Relaxed structures from a DFT study of interstitial Au in HfSiO4 (I41/amd)

They can include metastable forms and reference structures, such as a clean host or a free molecule. Learned potentials proposed many of the starting structures, and made any amorphous part.

A periodic cell (AuHf16O64Si16, charge +3), relaxed in HSE06 with forces of up to 0.21 eV/Å left:
97
Lattice="6.5812 -6.5812 5.9708 6.5812 6.5812 5.9708 -6.5812 -6.5812 5.9708" pbc="T T T"
Au 1.666 0.214 1.587
O 1.212 -1.876 2.68
O -1.219 -1.736 2.656
Si -0.009 -1.711 3.748
Hf 3.416 1.703 3.792
O 3.272 -0.443 4.089
O 3.36 -2.877 4.193
O 0.016 -0.417 4.735
O -0.009 -2.872 4.862
Hf 0.049 -4.952 5.215
Si 3.289 -1.618 5.235
O 4.509 -4.961 5.647
O -4.436 -4.816 5.639
O -1.992 -4.814 5.558
O 2.066 1.634 5.563
O 4.49 1.652 5.643
O 2.096 -4.937 5.659
O 2.072 -1.632 6.299
O 4.501 -1.585 6.302
Si -3.137 -4.741 6.632
Si 3.3 -4.923 6.74
Hf -0.001 -1.675 6.738
Hf 6.579 -1.626 6.715
Si 3.245 1.65 6.699
Hf 6.408 4.74 6.701
O -0.017 -6.156 7.132
O 6.455 -3.72 7.059
O 6.596 0.4 7.132
O 6.577 2.781 7.107
O 0.018 -3.729 7.162
O 6.297 -6.186 7.27
O -2.989 -6.107 7.693
O 3.332 -6.127 7.823
O -3.192 -3.697 7.833
O 3.309 -3.708 7.816
O 3.249 0.449 7.78
O 3.244 2.868 7.767
Hf 3.271 -8.205 8.233
Si 0.022 -4.949 8.21
Si 6.334 -4.786 8.212
Hf 3.279 -1.625 8.21
Si 6.59 1.591 8.217
Hf -3.153 -8.419 8.309
O -1.169 -8.254 8.638
O 1.226 -8.205 8.618
O 5.353 -1.692 8.644
O 7.781 -1.687 8.618
O 1.209 -1.616 8.648
O -1.216 -1.628 8.657
O 7.828 -4.996 8.951
O -1.182 -4.952 9.311
O 1.213 -4.957 9.303
O 5.373 1.629 9.257
O 7.798 1.621 9.297
O 5.331 -4.799 9.41
Hf 3.314 1.689 9.649
Si 0.046 -8.221 9.708
Hf 3.234 -4.914 9.744
Si 6.578 -1.681 9.707
Si 0.001 -1.623 9.725
Hf 9.854 1.602 9.745
O 3.285 -9.409 10.101
O 3.296 -6.988 10.133
O 9.839 -2.863 10.137
O 3.334 -0.375 10.143
O 9.851 -0.443 10.13
O 3.182 -2.823 10.187
O 0.021 -9.436 10.763
O 0.01 -7.019 10.782
O -0.011 -2.867 10.791
O 6.641 -2.912 10.771
O 6.557 -0.47 10.787
O -0.004 -0.438 10.85
Hf -0.043 -11.469 11.104
Si 3.295 -8.208 11.199
Hf 0.015 -4.979 11.196
Si 3.315 -1.581 11.2
Si 9.817 -1.646 11.2
Hf 6.518 -4.964 11.296
O 2.061 -4.943 11.635
O 4.478 -4.951 11.661
O 2.083 -8.24 12.277
O 4.507 -8.216 12.279
O 4.479 -1.727 12.308
O 11.03 -1.676 12.274
O 8.634 -1.621 12.286
O 2.046 -1.423 12.325
Si 3.264 -4.98 12.712
Hf 6.597 -1.646 12.677
O 6.571 -6.156 13.105
O 6.579 -3.737 13.117
O 3.269 -6.165 13.796
O 3.265 -3.771 13.793
Hf 3.289 -8.202 14.187
Si 6.58 -4.95 14.187
O 7.779 -4.952 15.272
O 5.36 -4.938 15.26

A periodic cell (AuHf16O64Si16, charge +2, net moment 1 μB), relaxed in HSE06 with forces of up to 0.15 eV/Å left:
97
Lattice="6.5812 -6.5812 5.9708 6.5812 6.5812 5.9708 -6.5812 -6.5812 5.9708" pbc="T T T"
Au 1.643 0.231 1.609
O 1.217 -1.84 2.676
O -1.213 -1.715 2.65
Si -0.011 -1.695 3.745
Hf 3.367 1.69 3.792
O 3.267 -0.442 4.089
O 3.347 -2.874 4.173
O 0.006 -0.419 4.748
O -0.008 -2.866 4.85
Hf 0.041 -4.942 5.213
Si 3.288 -1.624 5.223
O -4.44 -4.851 5.648
O 2.09 -4.944 5.646
O 4.498 -4.941 5.632
O -2.004 -4.815 5.566
O 2.076 1.631 5.603
O 4.494 1.639 5.643
O 2.072 -1.636 6.293
O 4.501 -1.598 6.294
Si 3.293 -4.932 6.73
Si -3.145 -4.791 6.66
Hf -0.001 -1.655 6.731
Hf 6.581 -1.62 6.709
Si 3.265 1.64 6.715
Hf 6.457 4.772 6.695
O -0.019 -6.15 7.133
O 6.499 -3.693 7.083
O 6.597 0.411 7.129
O 6.562 2.798 7.107
O 6.247 -6.115 7.244
O 0.007 -3.72 7.156
O -2.952 -6.113 7.71
O 3.306 -6.14 7.81
O -3.237 -3.705 7.832
O 3.29 -3.713 7.793
O 3.27 0.436 7.796
O 3.266 2.858 7.782
Hf 3.278 -8.219 8.229
Si 0.001 -4.94 8.21
Si 6.372 -4.768 8.247
Hf 3.286 -1.64 8.212
Si 6.588 1.606 8.214
Hf -3.167 -8.399 8.263
O -1.174 -8.259 8.632
O 1.229 -8.21 8.621
O 5.361 -1.667 8.633
O 7.788 -1.661 8.624
O 1.212 -1.624 8.645
O -1.215 -1.616 8.652
O 7.731 -4.867 9.198
O -1.198 -4.929 9.314
O 1.2 -4.95 9.297
O 5.374 1.628 9.263
O 7.802 1.641 9.286
O 5.285 -4.792 9.386
Si 0.039 -8.228 9.704
Hf 3.233 -4.93 9.735
Si 6.579 -1.655 9.706
Si 0.002 -1.623 9.722
Hf 9.865 1.611 9.726
Hf 3.309 1.663 9.668
O 3.285 -9.425 10.106
O 3.297 -7.004 10.129
O 3.243 -2.851 10.128
O 9.853 -2.861 10.135
O 9.86 -0.44 10.132
O 3.312 -0.406 10.16
O 0.019 -9.441 10.766
O 0.006 -7.017 10.773
O -0.027 -2.868 10.78
O 6.611 -2.87 10.787
O 6.568 -0.443 10.783
O 0.014 -0.439 10.852
Hf -0.042 -11.479 11.133
Si 3.294 -8.223 11.199
Hf 0.006 -4.968 11.192
Hf 6.548 -4.943 11.249
Si 3.303 -1.645 11.196
Si 9.834 -1.648 11.202
O 4.493 -4.962 11.649
O 2.064 -4.937 11.633
O 2.079 -8.239 12.275
O 4.505 -8.229 12.28
O 2.067 -1.651 12.294
O 4.5 -1.725 12.287
O 11.048 -1.676 12.274
O 8.642 -1.629 12.283
Si 3.279 -4.982 12.701
Hf 6.594 -1.648 12.679
O 6.585 -6.153 13.098
O 6.591 -3.731 13.113
O 3.268 -6.174 13.785
O 3.299 -3.78 13.793
Hf 3.289 -8.209 14.188
Si 6.589 -4.948 14.182
O 7.786 -4.953 15.275
O 5.37 -4.949 15.261

A periodic cell (AuHf16O64Si16, charge +1), relaxed in HSE06 with forces of up to 0.11 eV/Å left:
97
Lattice="6.5812 -6.5812 5.9708 6.5812 6.5812 5.9708 -6.5812 -6.5812 5.9708" pbc="T T T"
Au 1.631 0.202 1.498
O -1.212 -1.706 2.636
O 1.21 -1.888 2.669
Si -0.011 -1.699 3.731
Hf 3.303 1.668 3.769
O 3.245 -0.454 4.081
O 3.335 -2.882 4.159
O 0.01 -0.431 4.743
O -0.025 -2.871 4.841
Hf 0.029 -4.943 5.209
Si 3.279 -1.637 5.209
O 2.083 -4.953 5.631
O 4.492 -4.938 5.615
O -4.426 -4.757 5.569
O -2.014 -4.837 5.57
O 2.07 1.617 5.633
O 4.482 1.609 5.626
O 2.067 -1.648 6.284
O 4.495 -1.614 6.28
Si -3.183 -4.803 6.649
Si 3.291 -4.943 6.712
Hf -0.008 -1.655 6.713
Hf 6.575 -1.64 6.703
Si 3.273 1.622 6.716
Hf 6.486 4.768 6.687
O -0.017 -6.152 7.127
O -0.005 -3.723 7.148
O 6.536 -3.7 7.099
O 6.596 0.395 7.122
O 6.524 2.78 7.093
O 6.228 -6.101 7.215
O -2.961 -6.11 7.7
O 3.289 -6.153 7.791
O -3.264 -3.705 7.819
O 3.279 -3.723 7.77
O 3.28 0.418 7.8
O 3.279 2.845 7.777
Hf -3.211 -8.395 8.229
Hf 3.28 -8.23 8.214
Si -0.018 -4.943 8.205
Hf 3.282 -1.655 8.204
Si 6.581 1.595 8.203
Si 6.453 -4.796 8.269
O -1.195 -8.262 8.622
O 1.219 -8.229 8.617
O 5.359 -1.653 8.619
O 7.784 -1.666 8.63
O -1.221 -1.615 8.637
O 1.206 -1.647 8.633
O 1.189 -4.952 9.286
O -1.22 -4.938 9.302
O 5.286 -4.835 9.349
O 5.373 1.613 9.263
O 7.8 1.641 9.268
O 7.697 -4.746 9.351
Si 0.019 -8.242 9.692
Hf 3.242 -4.944 9.71
Si -0.005 -1.637 9.709
Si 6.567 -1.648 9.703
Hf 9.867 1.606 9.712
Hf 3.303 1.654 9.672
O 3.309 -9.42 10.079
O 3.284 -7.011 10.117
O 3.296 -2.872 10.076
O 9.862 -2.872 10.129
O 9.857 -0.449 10.125
O 3.266 -0.433 10.173
O -0.005 -9.454 10.759
O -0.002 -7.031 10.763
O -0.06 -2.883 10.759
O 6.546 -2.837 10.811
O 0.027 -0.455 10.837
O 6.572 -0.428 10.771
Hf -0.031 -11.495 11.15
Si 3.289 -8.23 11.185
Hf -0.012 -4.977 11.176
Hf 6.55 -4.927 11.218
Si 3.286 -1.7 11.186
Si 9.837 -1.66 11.196
O 4.481 -4.97 11.625
O 2.054 -4.941 11.621
O 2.066 -1.883 12.25
O 2.071 -8.248 12.259
O 4.497 -8.234 12.269
O 4.488 -1.708 12.279
O 11.05 -1.681 12.267
O 8.636 -1.647 12.271
Si 3.273 -4.988 12.685
Hf 6.575 -1.649 12.676
O 6.575 -6.163 13.089
O 6.576 -3.736 13.111
O 3.257 -6.188 13.766
O 3.33 -3.802 13.794
Hf 3.28 -8.223 14.183
Si 6.581 -4.959 14.172
O 5.372 -4.973 15.262
O 7.785 -4.965 15.255

A periodic cell (AuHf16O64Si16, net moment 1 μB), relaxed in HSE06 with forces of up to 0.21 eV/Å left:
97
Lattice="6.5812 -6.5812 5.9708 6.5812 6.5812 5.9708 -6.5812 -6.5812 5.9708" pbc="T T T"
Au 1.502 0.114 2.224
O -1.186 -1.657 2.638
O 1.254 -2.08 2.759
Si 0.005 -1.702 3.743
Hf 3.329 1.676 3.76
O 3.387 -2.87 4.151
O 3.392 -0.438 4.15
O 0.033 -0.441 4.781
O -0.089 -2.86 4.867
Hf -0.012 -4.926 5.225
Si 3.328 -1.65 5.222
O -2.079 -4.853 5.58
O 2.046 -4.933 5.64
O 4.439 -4.88 5.576
O 2.083 1.616 5.621
O 4.496 1.648 5.645
O -4.499 -4.969 5.663
O 2.091 -1.664 6.272
O 4.518 -1.637 6.321
Si -3.239 -4.939 6.702
Si 3.271 -4.936 6.703
Hf 0.007 -1.641 6.713
Hf 6.589 -1.608 6.709
Si 3.278 1.633 6.72
Hf 6.547 4.895 6.686
O 6.127 -6.001 7.037
O -0.017 -6.139 7.139
O 6.527 -3.642 7.091
O 6.59 0.444 7.13
O 6.534 2.842 7.088
O -0.01 -3.713 7.155
O -2.88 -6.182 7.699
O 3.27 -6.154 7.776
O -3.287 -3.749 7.807
O 3.282 -3.727 7.78
O 3.283 0.424 7.798
O 3.271 2.852 7.786
Hf -3.174 -8.344 8.21
Hf 3.305 -8.229 8.204
Si -0.014 -4.929 8.216
Si 6.443 -4.795 8.208
Hf 3.3 -1.655 8.207
Si 6.572 1.658 8.202
O -1.154 -8.267 8.613
O 1.25 -8.203 8.623
O -1.207 -1.625 8.63
O 1.221 -1.638 8.619
O 5.373 -1.636 8.635
O 7.798 -1.625 8.639
O -1.2 -4.889 9.326
O 1.203 -4.944 9.286
O 5.292 -4.875 9.329
O 5.358 1.654 9.264
O 7.783 1.66 9.278
O 7.659 -4.503 9.376
Si 0.047 -8.223 9.7
Hf 3.254 -4.945 9.701
Si 0.012 -1.632 9.697
Si 6.581 -1.626 9.713
Hf 3.284 1.638 9.702
Hf 9.856 1.63 9.707
O 3.288 -9.437 10.106
O 3.304 -7.021 10.117
O 3.287 -2.873 10.094
O 9.899 -2.855 10.121
O 3.306 -0.448 10.144
O 9.874 -0.433 10.125
O 0.031 -9.43 10.765
O 0.009 -7.005 10.767
O -0.004 -2.853 10.769
O 6.529 -2.797 10.838
O 0.03 -0.438 10.797
O 6.578 -0.404 10.777
Hf -0.047 -11.494 11.181
Si 3.298 -8.235 11.194
Hf -0.005 -4.935 11.191
Hf 6.562 -4.894 11.205
Si 3.296 -1.685 11.194
Si 9.87 -1.644 11.193
O 4.494 -4.97 11.62
O 2.069 -4.945 11.619
O 2.084 -8.237 12.27
O 4.499 -8.224 12.283
O 2.085 -1.762 12.265
O 4.516 -1.735 12.266
O 11.079 -1.673 12.266
O 8.659 -1.649 12.261
Si 3.287 -4.984 12.686
Hf 6.597 -1.629 12.684
O 6.589 -6.151 13.097
O 6.599 -3.726 13.106
O 3.264 -6.186 13.765
O 3.334 -3.785 13.775
Hf 3.293 -8.242 14.184
Si 6.59 -4.945 14.178
O 5.371 -4.957 15.25
O 7.795 -4.945 15.259

A periodic cell (AuHf16O64Si16, charge -1), relaxed in HSE06 with forces of up to 0.28 eV/Å left:
97
Lattice="6.5812 -6.5812 5.9708 6.5812 6.5812 5.9708 -6.5812 -6.5812 5.9708" pbc="T T T"
O 1.164 -1.21 2.369
O -1.071 -1.727 2.695
Si 0.316 -1.707 3.748
Hf 3.306 1.641 3.717
O 1.952 -2.328 4.082
O 3.324 -0.339 4.166
Au 4.552 -3.079 4.263
O 0.109 -0.445 4.808
O -0.217 -2.862 4.868
Hf -0.026 -4.89 5.238
Si 3.106 -1.625 5.177
O -4.499 -4.957 5.648
O -2.078 -4.956 5.632
O 2.091 -4.955 5.617
O 2.087 1.677 5.634
O 4.533 -5.191 5.653
O 4.522 1.682 5.663
O 2.059 -1.573 6.429
O 4.435 -1.446 6.357
Si -3.277 -4.95 6.709
Si 3.316 -4.978 6.697
Hf -0.02 -1.643 6.706
Hf 6.542 -1.595 6.717
Si 3.294 1.669 6.719
Hf 6.596 4.981 6.7
O 0.044 -6.107 7.097
O 6.536 -6.071 7.064
O 6.535 -3.68 7.096
O 6.582 0.46 7.129
O 6.625 2.882 7.134
O 0.002 -3.705 7.154
O 3.34 -3.734 7.739
O 3.292 -6.157 7.814
O -3.24 -6.146 7.782
O -3.277 -3.724 7.765
O 3.257 0.484 7.824
O 3.3 2.885 7.793
Hf -3.395 -8.197 8.24
Hf 3.448 -8.227 8.245
Si 0.018 -4.929 8.208
Si 6.577 -4.899 8.181
Hf 3.302 -1.618 8.188
Si 6.533 1.668 8.195
O 1.364 -8.155 8.601
O -1.045 -8.039 8.561
O 1.22 -1.658 8.649
O -1.218 -1.621 8.628
O 5.387 -1.633 8.625
O 7.798 -1.641 8.615
O 7.807 -4.89 9.238
O -1.193 -4.93 9.284
O 1.234 -4.925 9.274
O 5.386 -4.942 9.283
O 7.722 1.623 9.295
O 5.33 1.652 9.263
Si 0.163 -8.115 9.658
Hf 3.309 -4.93 9.683
Si 0.004 -1.652 9.692
Si 6.592 -1.645 9.705
Hf 9.73 1.481 9.651
Hf 3.289 1.647 9.7
O 3.31 -9.44 10.143
O 3.358 -7.004 10.135
O 3.351 -2.87 10.085
O 9.911 -2.885 10.109
O 9.862 -0.504 10.084
O 3.324 -0.434 10.118
O 0.219 -9.378 10.728
O 0.066 -6.966 10.789
O -0.025 -2.865 10.757
O 6.601 -2.868 10.767
O 0.036 -0.441 10.771
O 6.587 -0.426 10.771
Hf 0.037 -11.568 11.196
Si 3.301 -8.218 11.205
Hf 6.598 -4.961 11.176
Hf 0.007 -4.903 11.193
Si 3.341 -1.667 11.178
Si 9.888 -1.691 11.197
O 2.089 -4.927 11.578
O 4.518 -4.919 11.635
O 2.097 -1.699 12.199
O 8.678 -1.66 12.244
O 2.074 -8.21 12.271
O 4.482 -8.188 12.309
O 4.53 -1.675 12.275
O 11.102 -1.641 12.27
Si 3.276 -4.917 12.677
Hf 6.618 -1.62 12.674
O 6.6 -6.141 13.076
O 6.593 -3.706 13.13
O 3.236 -6.16 13.734
O 3.186 -3.734 13.782
Hf 3.286 -8.259 14.152
Si 6.603 -4.949 14.162
O 5.383 -5.059 15.231
O 7.799 -4.943 15.256

A periodic cell (AuHf16O64Si16, charge -2, net moment 1 μB), relaxed in HSE06 with forces of up to 0.11 eV/Å left:
97
Lattice="6.5812 -6.5812 5.9708 6.5812 6.5812 5.9708 -6.5812 -6.5812 5.9708" pbc="T T T"
O 1.178 -1.208 2.365
O -1.068 -1.719 2.695
Si 0.329 -1.71 3.734
Hf 3.305 1.656 3.708
O 1.972 -2.346 4.068
O 3.289 -0.31 4.177
Au 4.642 -3.101 4.409
O 0.126 -0.45 4.794
O -0.205 -2.862 4.859
Hf -0.026 -4.894 5.227
Si 3.12 -1.625 5.161
O -2.079 -4.954 5.631
O -4.497 -4.92 5.636
O 2.065 -4.932 5.632
O 2.087 1.701 5.631
O 4.447 -5.43 5.658
O 4.522 1.688 5.674
O 2.07 -1.604 6.419
O 4.438 -1.392 6.362
Si 3.298 -5.018 6.698
Si -3.289 -4.941 6.702
Hf -0.009 -1.649 6.694
Hf 6.551 -1.592 6.706
Si 3.288 1.673 6.722
Hf 6.606 5 6.692
O 0.038 -6.107 7.1
O 6.519 -6.066 7.073
O 6.512 -3.663 7.112
O 6.593 0.465 7.133
O 6.628 2.889 7.143
O -0.006 -3.706 7.151
O 3.372 -3.751 7.723
O -3.24 -6.134 7.782
O -3.277 -3.714 7.762
O 3.232 0.486 7.824
O 3.287 2.885 7.801
O 3.242 -6.162 7.854
Hf 3.45 -8.228 8.246
Si 0.014 -4.925 8.208
Si 6.568 -4.891 8.178
Hf 3.307 -1.619 8.179
Si 6.546 1.671 8.205
Hf -3.361 -8.196 8.29
O 1.357 -8.13 8.577
O -1.049 -8.044 8.563
O 1.219 -1.66 8.642
O 7.79 -1.653 8.608
O -1.215 -1.634 8.611
O 5.381 -1.623 8.628
O 7.802 -4.88 9.234
O -1.197 -4.925 9.283
O 1.232 -4.905 9.274
O 5.384 -4.947 9.291
O 7.736 1.627 9.301
O 5.326 1.651 9.259
Si 0.17 -8.089 9.654
Hf 3.307 -4.926 9.689
Si -0.002 -1.653 9.687
Si 6.59 -1.646 9.701
Hf 9.783 1.485 9.685
Hf 3.263 1.65 9.71
O 3.319 -9.428 10.139
O 3.352 -6.996 10.146
O 3.359 -2.865 10.075
O 9.919 -2.886 10.11
O 9.825 -0.524 10.061
O 3.317 -0.432 10.116
O 0.331 -9.302 10.74
O -0.03 -2.872 10.746
O 0.061 -6.923 10.772
O 6.599 -2.869 10.764
O 0.017 -0.462 10.772
O 6.591 -0.428 10.77
Hf -0.034 -11.551 11.175
Si 3.304 -8.212 11.208
Hf 6.603 -4.964 11.17
Hf 0.007 -4.887 11.207
Si 3.337 -1.665 11.177
Si 9.891 -1.687 11.196
O 2.096 -4.894 11.591
O 4.521 -4.92 11.644
O 2.089 -1.721 12.183
O 8.676 -1.659 12.237
O 2.092 -8.184 12.287
O 4.494 -8.183 12.301
O 4.536 -1.668 12.264
O 11.098 -1.67 12.279
Si 3.284 -4.901 12.695
Hf 6.616 -1.625 12.675
O 6.649 -6.151 13.038
O 6.573 -3.718 13.129
O 3.218 -6.154 13.732
O 3.235 -3.723 13.812
Si 6.586 -4.978 14.149
Hf 3.286 -8.243 14.151
O 5.349 -5.209 15.152
O 7.776 -4.93 15.247

A periodic cell (AuHf16O64Si16, charge -3), relaxed in HSE06 with forces of up to 0.10 eV/Å left:
97
Lattice="6.5812 -6.5812 5.9708 6.5812 6.5812 5.9708 -6.5812 -6.5812 5.9708" pbc="T T T"
O 1.212 -1.924 2.677
O -1.208 -1.66 2.651
Si 0.01 -1.717 3.733
Hf 3.273 1.668 3.673
O 3.239 -2.807 4.08
O 3.298 -0.419 4.098
O -0.017 -2.902 4.843
O 0.036 -0.484 4.779
Si 3.279 -1.633 5.191
Hf 0.127 -4.984 5.284
O 4.493 -4.533 5.364
O -2.001 -4.956 5.528
O -4.367 -4.695 5.53
O 2.062 1.597 5.642
O 2.242 -5.033 5.655
O 4.491 1.566 5.716
O 2.074 -1.69 6.284
O 4.491 -1.636 6.27
Si 3.627 -5.052 6.706
Hf -0.014 -1.709 6.723
Hf 6.578 -1.672 6.705
Si 3.252 1.589 6.735
Hf 6.519 4.87 6.726
Si -3.101 -5.007 6.755
O 5.296 -5.76 7.026
O 0.184 -6.202 7.093
O -0.115 -3.789 7.145
O 6.628 0.387 7.147
O 6.563 2.811 7.127
O 6.561 -3.686 7.153
Au -4.942 -6.279 7.456
O 3.09 -6.203 7.825
O 3.391 -3.792 7.772
O -3.289 -3.685 7.765
O 3.244 0.367 7.805
O 3.252 2.82 7.796
O -2.016 -5.752 7.891
Hf -3.248 -8.299 8.192
Hf 3.272 -8.235 8.217
Si -0.353 -5.049 8.211
Si 6.38 -5.01 8.163
Hf 3.284 -1.71 8.196
Si 6.591 1.604 8.215
O -1.186 -8.302 8.615
O 1.224 -8.276 8.635
O 1.199 -1.69 8.634
O 7.784 -1.654 8.636
O -1.218 -1.637 8.649
O 5.352 -1.647 8.615
O 5.367 1.604 9.242
O 1.032 -5.031 9.261
O 7.799 1.635 9.302
O 5.276 -4.958 9.387
O 7.641 -4.697 9.388
Hf 3.146 -4.985 9.637
O -1.219 -4.529 9.555
Si 0.014 -8.246 9.699
Si 6.561 -1.665 9.695
Si -0.006 -1.633 9.727
Hf 3.306 1.64 9.727
Hf 9.888 1.662 9.697
O 3.362 -9.409 10.072
O 3.266 -7.021 10.139
O 3.29 -2.902 10.074
O 9.809 -2.857 10.111
O 3.237 -0.483 10.139
O 9.912 -0.443 10.135
O 0.042 -9.437 10.778
O -0.059 -7.022 10.753
O 0.034 -2.804 10.84
O 6.492 -2.827 10.817
O -0.026 -0.417 10.819
O 6.588 -0.44 10.751
Hf 0.003 -11.493 11.242
Si 3.293 -8.246 11.193
Hf -0.031 -4.918 11.191
Hf 6.547 -4.942 11.163
Si 3.262 -1.717 11.185
Si 9.838 -1.666 11.19
O 4.487 -4.977 11.646
O 2.055 -4.946 11.588
O 2.061 -1.924 12.243
O 2.069 -8.235 12.252
O 4.502 -8.229 12.272
O 4.48 -1.662 12.267
O 8.629 -1.695 12.255
O 11.038 -1.722 12.275
Si 3.264 -4.98 12.674
Hf 6.579 -1.652 12.676
O 6.61 -6.214 13.085
O 6.603 -3.76 13.092
O 3.227 -6.195 13.742
O 3.29 -3.772 13.762
Hf 3.277 -8.253 14.181
Si 6.602 -4.99 14.152
O 5.363 -5.013 15.171
O 7.793 -4.983 15.246

A periodic cell (AuHf16O64Si16, charge -4, net moment 1 μB), relaxed in HSE06 with forces of up to 0.10 eV/Å left:
97
Lattice="6.5812 -6.5812 5.9708 6.5812 6.5812 5.9708 -6.5812 -6.5812 5.9708" pbc="T T T"
Au 1.645 0.305 1.494
O 1.213 -2.007 2.718
O -1.2 -1.642 2.662
Hf 3.255 1.691 3.61
Si 0.017 -1.715 3.743
O 3.256 -2.783 4.093
O 3.288 -0.383 4.096
O 0.059 -0.468 4.777
O -0.04 -2.885 4.872
Si 3.282 -1.596 5.185
Hf 0.126 -4.963 5.298
O 4.507 -4.515 5.356
O -2.008 -4.948 5.537
O -4.361 -4.658 5.526
O 2.082 1.624 5.642
O 2.249 -5.005 5.665
O 4.535 1.577 5.771
O 2.079 -1.666 6.284
O 4.492 -1.592 6.269
Si 3.643 -5.027 6.703
Hf -0.006 -1.683 6.729
Hf 6.585 -1.634 6.702
Si 3.268 1.612 6.739
Hf 6.564 4.869 6.745
Si -3.12 -4.974 6.772
O 5.297 -5.714 7.033
O 0.191 -6.178 7.102
O 6.605 2.81 7.133
O -0.112 -3.765 7.16
O 6.516 -3.607 7.179
O 6.653 0.4 7.163
O -3.22 -3.605 7.739
O 3.099 -6.18 7.823
O 3.4 -3.766 7.764
O 3.236 0.392 7.816
O 3.254 2.843 7.804
O -2.007 -5.717 7.891
Hf -3.268 -8.295 8.171
Hf 3.29 -8.214 8.213
Si -0.353 -5.026 8.223
Si 6.412 -4.968 8.157
Hf 3.297 -1.685 8.194
Si 6.607 1.617 8.227
O -1.174 -8.269 8.61
O 1.238 -8.256 8.641
O 1.211 -1.67 8.639
O 5.355 -1.593 8.625
O 7.793 -1.63 8.648
O -1.202 -1.593 8.653
O 5.373 1.627 9.243
O 1.041 -5.003 9.259
O 7.803 1.636 9.328
O 5.295 -4.946 9.388
O 7.644 -4.638 9.41
Hf 3.164 -4.965 9.627
O -1.219 -4.521 9.571
Si 0.02 -8.227 9.698
Si 0.007 -1.599 9.736
Si 6.565 -1.637 9.701
Hf 3.308 1.658 9.735
Hf 9.897 1.691 9.699
O 3.336 -2.887 10.048
O 3.379 -9.386 10.078
O 3.279 -7 10.132
O 9.826 -2.832 10.111
O 3.229 -0.472 10.149
O 9.922 -0.416 10.146
O 0.047 -9.415 10.781
O -0.047 -6.999 10.751
O 0.03 -2.785 10.829
O 6.488 -2.799 10.823
O 0.003 -0.384 10.825
O 6.594 -0.416 10.761
Si 3.306 -8.219 11.195
Hf -0.026 -4.891 11.198
Hf 6.564 -4.918 11.164
Si 3.273 -1.721 11.181
Si 9.854 -1.646 11.196
Hf 0.027 -11.473 11.303
O 2.07 -4.95 11.568
O 4.5 -4.954 11.654
O 2.079 -8.21 12.248
O 2.081 -2.037 12.201
O 4.518 -8.172 12.268
O 8.635 -1.676 12.254
O 11.047 -1.688 12.285
O 4.491 -1.642 12.262
Si 3.265 -4.965 12.669
Hf 6.583 -1.63 12.683
O 6.635 -6.188 13.084
O 6.617 -3.737 13.095
O 3.223 -6.18 13.736
O 3.275 -3.773 13.765
Hf 3.287 -8.215 14.193
Si 6.607 -4.968 14.159
O 5.347 -5.002 15.14
O 7.793 -4.956 15.255

A periodic cell (AuHf16O64Si16, charge -5), relaxed in HSE06 with forces of up to 0.17 eV/Å left:
97
Lattice="6.5812 -6.5812 5.9708 6.5812 6.5812 5.9708 -6.5812 -6.5812 5.9708" pbc="T T T"
O -1.193 -1.645 2.661
O 1.21 -2.125 2.766
Hf 3.218 1.682 3.513
Si 0.018 -1.735 3.748
O 3.281 -2.786 4.109
O 3.284 -0.373 4.09
O 0.08 -0.474 4.767
O -0.076 -2.888 4.897
Si 3.283 -1.584 5.18
Hf 0.121 -4.963 5.316
O 4.532 -4.568 5.329
O -2.015 -4.957 5.527
O -4.346 -4.626 5.511
O 2.117 1.628 5.62
O 2.251 -4.99 5.673
O 4.611 1.568 5.892
O 2.077 -1.669 6.279
O 4.486 -1.562 6.274
Si 3.655 -5.028 6.69
Hf -0.007 -1.677 6.734
Hf 6.585 -1.613 6.696
Si 3.277 1.613 6.741
Si -3.139 -4.943 6.77
Hf 6.612 4.856 6.761
O 0.192 -6.178 7.113
O 5.297 -5.694 7.057
O 6.657 2.797 7.137
O -0.122 -3.761 7.176
O 6.438 -3.54 7.229
O 6.701 0.394 7.176
Au -4.936 -6.288 7.458
O 3.412 -3.761 7.748
O -3.143 -3.538 7.694
O 3.099 -6.179 7.812
O 3.194 0.396 7.827
O 3.224 2.845 7.812
O -2.005 -5.695 7.868
Hf -3.317 -8.31 8.158
Hf 3.296 -8.214 8.207
Si -0.364 -5.027 8.236
Si 6.433 -4.94 8.159
Hf 3.296 -1.678 8.19
Si 6.617 1.613 8.233
O -1.178 -8.268 8.606
O 1.238 -8.263 8.647
O 1.212 -1.672 8.645
O -1.196 -1.564 8.649
O 5.345 -1.538 8.638
O 7.791 -1.634 8.658
O 5.359 1.628 9.219
O 1.04 -4.989 9.252
O 5.306 -4.956 9.398
O 7.633 -4.619 9.421
O 7.787 1.616 9.361
Hf 3.17 -4.964 9.61
O -1.241 -4.569 9.598
Si 0.012 -8.24 9.701
Si 0.006 -1.586 9.742
Si 6.559 -1.627 9.705
Hf 3.296 1.658 9.726
Hf 9.895 1.692 9.69
O 3.37 -2.888 10.024
O 3.398 -9.379 10.077
O 3.279 -6.997 10.118
O 9.834 -2.837 10.099
O 9.915 -0.419 10.149
O 3.208 -0.476 10.158
O -0.043 -7.001 10.746
O 0.037 -9.42 10.795
O 0.006 -2.787 10.814
O 6.472 -2.795 10.821
O 0.003 -0.374 10.83
O 6.593 -0.415 10.776
Si 3.313 -8.208 11.191
Hf -0.021 -4.891 11.207
Hf 6.576 -4.922 11.173
Si 3.271 -1.739 11.176
Si 9.86 -1.658 11.194
Hf 0.071 -11.482 11.409
O 2.085 -4.97 11.535
O 4.514 -4.952 11.677
O 2.08 -8.214 12.238
O 2.082 -2.148 12.155
O 8.634 -1.682 12.248
O 4.527 -8.118 12.255
O 11.05 -1.686 12.289
O 4.483 -1.646 12.262
Si 3.256 -4.969 12.662
Hf 6.576 -1.632 12.691
O 6.678 -6.185 13.071
O 6.649 -3.736 13.085
O 3.173 -6.186 13.722
O 3.219 -3.786 13.761
Hf 3.287 -8.194 14.198
Si 6.596 -4.968 14.156
O 5.266 -5.012 15.011
O 7.757 -4.953 15.277
